Computed values

B2 NiSi in Pm-3m was studied in r²SCAN, where its formation energy from the elements equals -0.2 eV per atom. Experiment gives NiSi (Pnma) a formation enthalpy of -86.3 kJ/mol.
hexagonal CsSb4O6Cl in No. 191 was studied in r²SCAN, where its cell volume per atom equals 24 A^3/atom.
Co3Ni in P4/nmm was studied in r²SCAN, where its D_calc equals 9.12 g/cm^3, its energy relative to the most stable decomposition products equals 25 meV/atom, its cohesive energy (E_coh) equals 4.70 eV per atom and its DOS at E_F equals 0.75 per eV per atom.
monoclinic AgMg4In4SnTe12 in No. 5 was studied in r2SCAN+rVV10, where its formation energy from the elements equals -0.5 eV per atom.
The (100) surface of CaMnSiO5 in C2/c (on: cation) was studied in r²SCAN, where its ΔE_ads(H2O) at a metal/metalloid cation site equals -0.92 eV, its ΔE_ads(NH3) at a metal/metalloid cation site equals -1.32 eV and its H2O adsorption energy minus NH3 adsorption energy on a metal/metalloid cation equals 0.40 eV.
PbAsO2Cl in P212121 was studied in r²SCAN, where its formation energy from the elements equals -1.4 eV per atom.
Within r²SCAN, hexagonal Al3NbN4 in No. 194 is found to have a magnetic moment of 0.0 μB per atom.
Within HSE, AlNbO3 in P21 is found to have a computed band gap of 2.4 eV.
tetragonal KGaPo2 in No. 140 was studied in r²SCAN, where its compression modulus equals 19 GPa.
Within r²SCAN, the tetragonal ZrPt5Al (112) surface in No. 123 is found to have a WF of 5.1 eV.
tetragonal Cr3Ru2Ge2 in No. 123 was studied in r²SCAN, where its formation energy from the elements equals 0.0 eV per atom.